Computed values

crystal  space group  system  expt.  method  mean atomic volume [Å³ per atom]
hexagonal-diamond Ge  P63/mmc  -2% uniaxial strain along [1-100]  unstrained Ge (Fd-3m): volume 22.64 Å³/atom (298 K, diffraction)  optB88-vdW  24.0
LiCdInSe3  P1  -  -  HSE06 hybrid DFT  27.2
beta′-MoO3  P21/c  -  volume 13.18 Å³/atom (diffraction)  DFT (PBEsol)  13.6
Al4NSb3  I-42m  +1.5% uniaxial strain along [110]  -  HSE03+SOC  22.9
Cu2InAlS4  I-42m  -  -  PBEsol+U  19.4
Pd3Au  I4/mmm  -0.75% biaxial strain in the (100) plane  -  SCAN+rVV10  15.2
zinc-blende AlN  -  +1.5% biaxial strain in the (001) plane  unstrained AlN (P63mc): volume 10.43 Å³/atom (diffraction)  mBEEF  10.5
ScIn2  P6/mmm  -  -  OFR2  22.3